First-principles data

Within r²SCAN, ScBe3As3 (P63/mmc) is found to have a V/N of 17 Å³ per atom.
Within r²SCAN, ScVC2 (P63/mmc) is found to have a V/N of 11 Å³ per atom.
EuAu5 (P6/mmm) was studied in GGA-PBE, where its V/N equals 22 Å³ per atom. Experiment gives it a volume of 20.53 Å³/atom (diffraction).
Within GGA-PBE, LiIrSi (I4mm) is found to have a V/N of 12 Å³ per atom.
Within r²SCAN+rVV10, Mg7Si2Sb2 (Cmm2) is found to have a V/N of 25 Å³ per atom.
Cr2O2F3 (C2/c) was studied in r²SCAN+U, where its V/N equals 10 Å³ per atom.
Within GGA-PBE, LiLa3Sb2Te3 (P63/mcm) is found to have a V/N of 29 Å³ per atom.
NiTiO(PO4) (C2/c) was studied in r²SCAN+U, where its V/N equals 11 Å³ per atom.